Calculated properties

r2SCAN gives cubic ZrMnCoSn (F-43m) an isotropic shear modulus μ (Hill approximation) of 105.4 GPa, a VRH Young's modulus of 263.9 GPa, a c11 of 319.8 GPa, a c12 of 105.7 GPa and a c44 of 104.4 GPa. HSE06 predicts that Zn5CdGeO8 (Immm) has a heat of formation of -1.4 eV per atom. r2SCAN gives rhombohedral Cd₆BeTe₇ (R3m) an average volume per atom of 34 Å3/atom. PBEsol predicts that orthorhombic Zr₅In (Cmmm) has an average volume per atom of 22 Å3/atom. r2SCAN predicts that hexagonal ordered Mg₀.₈₇₅Cd₀.₁₂₅ (P-6m2) has an average volume per atom of 22 Å3/atom. PBE0 gives monoclinic NaLa₂TlTe₄ (P2/m) a theoretical band-gap energy of 2.2 eV. HSE06 gives monoclinic Sr₂LaInTe₄ (P2/m) an average volume per atom of 37 Å3/atom. r2SCAN+rVV10 predicts that VMoNi8 (P4/m) has a heat of formation of -0.1 eV per atom. r2SCAN gives tetragonal Ba₂TcO₄ (I4/mmm) an optical reflectivity at a wavelength of 589 nm of 5.656 %, a real refractive index (589 nm) of 1.620, an extinction coefficient at 589 nm of 0.061, a real refractive index (193 nm) of 2.501 and an extinction coefficient at 193 nm of 0.692. rev-vdW-DF2 predicts that NbVI6 (P-31m) (-0.75% uniaxial strain along [11-20]) has a net spin moment of 0.4 μB/atom. DSH gives tetragonal AgCa₂AlTe₄ (I-42m) a theoretical band-gap energy of 3.0 eV. PBEsol gives orthorhombic SrCaCo₂In₈ (Pmm2) a DOS near E_F (about ±0.4 eV) of 0.413 states/eV per atom. PBEsol gives monoclinic ordered Hf₂.₅Ti₁.₅Ta₃ (Pm) a heat of formation of 0.1 eV per atom. PBEsol predicts that orthorhombic Zn₂CdTe₃ (Cmc2₁) has an average volume per atom of 30 Å3/atom. PET-MAD-S 1.6 (machine-learned potential) gives SnGe4Si7 (P3m1) a lowest optical phonon frequency at Γ (imaginary shown as negative) of 39.34 cm⁻¹. PBEsol predicts that monoclinic Sr₃CuIrO₆ (C2/c) has an average volume per atom of 14 Å3/atom. In the lab, Sr3CuIrO6 (C2/c) shows a volume of 13.74 Å³/atom (diffraction). MACE-MPA-0 (machine-learned potential) predicts that L12 TiRh₃ ((110) in-plane biaxial strain of +3.6%, no out-of-plane cell relaxation) has a strain energy per atom of 55.46 meV per atom and a direction-averaged in-plane stress σ_ip (positive for tension) of 15.60 GPa. LDA predicts that tetragonal FeRh₄CuGa₂ (P4/mmm) has a net spin moment of 0.6 μB/atom. rev-vdW-DF2 gives 2H beta-GaSe (+0.5% uniaxial strain parallel to [0001]) an average volume per atom of 25 Å3/atom. Measurements on unstrained GaSe (P63/mmc) find a volume of 24.24 Å³/atom (diffraction). MACE-MPA-0 (machine-learned potential) gives tetragonal Hf₂TaVCr₈ (P-4m2) a lowest optical phonon frequency at Γ (imaginary shown as negative) of 84.51 cm⁻¹. LDA (VWN) predicts that cubic LiMgPtBi (F-43m) has a DOS near E_F (about ±0.2 eV) of 0.229 states/eV per atom and a ⟨v_F⟩ of 6.328 10⁵ m/s. r2SCAN predicts that monoclinic Lu₆Se₅ (C2/m) (under biaxial strain of +0.8% in the (001) plane) has a longest Lu bond length in the first coordination shell of 2.924 Å and an out-of-plane strain ε_⊥ for the (001) orientation of -0.814 %. vdW-DF2 predicts that monoclinic PbTiAs₂O₈ (C2/m) (under biaxial strain of +3% in the (010) plane) has an average electron effective mass of 1.21 m0. HSE06 predicts that hexagonal Mn₂Co₃Ge (P6₃/mmc) (remark: doubtful: it includes the strain energy of another functional's geometry) has a heat of formation of -0.2 eV per atom. PET-OMat-S (machine-learned potential) gives orthorhombic ordered InP₀.₂As₀.₈ (Imm2) (under biaxial strain of +0.75% in the (100) plane) an average volume per atom of 29 Å3/atom. PBEsol gives monoclinic La₃Ru₂Ge₃ (C2/m) a bulk modulus K of 74 GPa. HSE06 predicts that orthorhombic AlIn₂Sb₃ (Imm2) (-1% uniaxial strain parallel to [100]) has a theoretical band-gap energy of 0.0 eV. PET-OMat-S (machine-learned potential) predicts that Co2Pt3Ni3 (Pm) has a heat of formation of -0.1 eV per atom. HSE06 gives monoclinic MnVB₆ (Cm) a heat of formation of -0.2 eV per atom. r2SCAN gives tetragonal Rh₂CoIn (I4/mmm) (remark: doubtful: the cell isn't fully relaxed) a longitudinal sound velocity v_l (polycrystalline) of 5.098 km/s, a v_t (polycrystal) of 2.527 km/s and a Debye temperature derived from elastic moduli of 344.4 K. HSE06 predicts that monoclinic HgBe₄SeTe₄ (Cm) (under an applied pressure of 4.5 GPa) has a unit-cell parameter a of 20.67 Å, a b of 3.914 Å, a unit cell dimension c of 5.575 Å, a ρ of 6.303 g/cm3, an average distance from each atom to its closest neighbor of 2.355 Å and an average nearest-neighbor distance at the 4-coordinate Be site of 2.360 Å. GW (G₀W₀@r2SCAN) predicts that B2SbAs (Cm) (+3% uniaxial strain along [100], other dimensions held) has a theoretical lowest direct band-gap energy E_dir of 1.196 eV.